Simulation summary

Within GGA-PBEsol, CaZrCd4Sb4 [P2/m] (-1% biaxial strain in the (001) plane) is found to have a first-shell Cd bond distance (max.) of 3.167 angstrom and a strain along the (001) plane normal of 1.193 %.
Within optB86b-vdW, PTaF8 [#65] (1.5 GPa) is found to have a computed energy band gap of 2.41 eV.
cadmium chloride [#166] was studied in PBE+D3(BJ) (remark: doubtful), where its harmonic average of the effective mass of holes over crystal directions equals 1.316 m₀.
Ti2ZrMoSi4 [#12] was studied in MACE-MPA-0 (machine-learned potential), where its cell volume per atom equals 16.0 A^3/atom.
Ag2InGaTe4 [#42] (+3.6% [010] uniaxial strain) was studied in DFT-LDA, where its cell volume per atom equals 30.8 A^3/atom.
Within DFT-LDA, LiSrZrNbO6 [F-43m] is found to have a computed lowest direct band-gap energy E_dir of 2.302 eV.
Within HSE06@PBE, Ge5SiN8 [#6] (applied [010]–[001] shear of +3.6%) is found to have a computed lowest direct band-gap energy E_dir of 3.712 eV.
Within GFN1-xTB (tight binding), ZrTi3O8 [#10] (-3% (100) biaxial strain) is found to have a computed lowest direct band-gap energy E_dir of 1.607 eV.
rhombohedral molybdenum disulfide (0.5 GPa) was studied in GW (G₀W₀@PBE), where its computed energy band gap equals 1.09 eV.
Within PET-MAD-S 1.6 (machine-learned potential), CdHgSe2 [#31] is found to have a K_0 of 47 GPa.
Within revTPSS, Cu3Pd3Sb2 [#119] is found to have a density of states within about 0.2 eV of the Fermi energy of 0.498 states/eV per atom.
Within PBE+U, PrFeO3 [#62] is found to have a ΔH_f of -2.81 eV per atom. In the lab, PrFeO3 (Pnma) shows a formation enthalpy of -1365 kJ/mol (compiled experimental thermochemistry).
phase III potassium nitrate (+3% [1-100] uniaxial strain) was studied in GGA-PBE (remark: doubtful), where its lattice parameter c equals 9.320 angstrom. Experimentally, unstrained KNO3 (R3m) has a = 5.47, c = 8.992 Å (298 K, diffraction).
MnCoTe2 [#51] (-1% (001) biaxial strain) was studied in GGA-PBEsol, where its a equals 5.232 angstrom, its b-axis lattice constant equals 3.846 angstrom, its lattice parameter c equals 6.961 angstrom, its crystal density equals 8.750 g/cc, its average distance from each atom to its closest neighbor equals 2.585 angstrom and its shortest center-to-vertex distance in the Te coordination polyhedron equals 2.568 angstrom.
Within GGA-PBE, LiAg3Cl4 [#215] is found to have an a of 5.915 angstrom, a crystal density of 3.791 g/cc, an average distance from each atom to its closest neighbor of 2.486 angstrom, a shortest center-to-vertex distance in the Cl coordination polyhedron of 2.408 angstrom and a first-shell Cl bond distance (max.) of 2.616 angstrom.
A two-dimensional (2D) nanosheet of GePH6F was studied in GGA-PBEsol, where its vertical height h between the lowest and highest atoms equals 3.390 angstrom and its a equals 5.107 angstrom.
A sheet of HfSSe was studied in r²SCAN+rVV10 (remark: doubtful), where its valence band maximum below the vacuum level equals 6.18 eV.
Within HSE06@PBE, a two-dimensional (2D) nanosheet of germanium monosulfide (biaxial strain ε_∥ = +2%) is found to have a conduction band minimum below the vacuum level of 3.04 eV.
Within GGA-PBEsol, a two-dimensional (2D) nanosheet of CdGeCl6 is found to have an a of 6.346 angstrom, an average distance from each atom to its closest neighbor of 2.350 angstrom and a vertical height h between the lowest and highest atoms of 2.728 angstrom.
AuInO2 [#166] (-1% [11-20] uniaxial strain) was studied in r²SCAN, where its a equals 3.324 angstrom, its lattice parameter c equals 18.62 angstrom, its crystal density equals 9.676 g/cc, its average distance from each atom to its closest neighbor equals 2.084 angstrom, its shortest center-to-vertex distance in the In coordination polyhedron equals 2.179 angstrom and its first-shell In bond distance (max.) equals 2.190 angstrom.
Within GGA-PBEsol, CsCuO2 [#63] (-1.5% (001) biaxial strain) (remark: doubtful) is found to have an ε_∞ (isotropic average) of 4.159 and a directionally averaged long-wavelength refractive index of 2.039.
Within GGA-PBEsol, Sc2TiBiO6 [#146] is found to have a cell volume per atom of 12.3 A^3/atom.
Within WC, a sheet of PbHgSe2 (-1.5% biaxial strain in its plane) is found to have a CBM effective mass of 0.07 m₀.
HfGeO4 [P-4m2] was studied in rev-vdW-DF2 (remark: doubtful), where its harmonic average of the effective mass of holes over crystal directions equals 1.621 m₀.
Within LAK, MoSb [P-6m2] is found to have a basal-plane ρλ of 16.08 10⁻¹⁶ Ω m² and a ρλ product along [001] of 14.55 10⁻¹⁶ Ω m².
Within DFT-LDA, PdNi [#59] (opposite spins on successive (010) layers) (remark: doubtful) is found to have a density of states within about 0.4 eV of the Fermi energy of 1.871 states/eV per atom.
Mg3Zn2O5 [#166] (-3% [0001] uniaxial strain) was studied in rigid-ion Morse (force field), where its strain energy equals 7.321 meV/atom and its σ_uniaxial (tensile > 0) equals -8.161 GPa.
TlTi5S8 [C2/m] (+1.2% biaxial strain in the (001) plane) was studied in optB88-vdW, where its density of states within about 0.4 eV of the Fermi energy equals 0.666 states/eV per atom.
Within GGA-PBE, RhCoCuNi [Cm] is found to have a cell volume per atom of 12.2 A^3/atom.
Nb5C6 [P63/mcm] was studied in GGA-PBEsol, where its cell volume per atom equals 11.7 A^3/atom.
Within PET-OMAD-S (machine-learned potential), titanium nitride (+1% [111] uniaxial strain) (remark: without LO-TO splitting) is found to have a highest phonon wavenumber at q = 0 (without LO–TO splitting) of 531 cm⁻¹.
CoNiO2 [#10] was studied in DFT-LDA, where its highest spin moment of any atom equals 2.229 Bohr magnetons.